Computed values

formula & space group & system & theory & remark & result & expt. \\
\hline
NiCu & Pm$\bar{3}$m & with the lattice vectors of PdCu & PBEsol & - & density of states within about 0.2 eV of the Fermi energy 1.854 states/eV per atom; mean Fermi speed 1.646 10⁵ m/s; spin polarization P close to the Fermi level -50.71 %; largest on-site spin moment 0.204 Bohr magnetons & - \\
Y$_2$Ni$_2$Ga & Immm & (001) biaxial strain, ε$_∥$ = +1.5%, ε$_⊥$ = 0 & r2SCAN & - & density of states within about 0.2 eV of the Fermi energy 0.634 states/eV per atom; strain energy 5.734 meV per atom; mean biaxial stress (tension positive) 3.203 GPa & - \\
tetragonal Fe$_2$B & I4/mcm & at 16 gigapascals & r2SCAN & - & density of states within about 0.2 eV of the Fermi energy 0.488 states/eV per atom; spin polarization P close to the Fermi level -37.56 %; largest on-site spin moment 2.378 Bohr magnetons & Fe2B (tetragonal CuAl2-type, I4/mcm) at ambient pressure: ordered moment = 1.9 μB (for Fe) \\
VFeRhPt & Pmmm & +1% axial strain in the [001] direction & LDA & doubtful & density of states within about 0.2 eV of the Fermi energy 0.677 states/eV per atom; mean Fermi speed 3.162 10⁵ m/s; spin polarization P close to the Fermi level -51.96 %; largest on-site spin moment 2.416 Bohr magnetons & - \\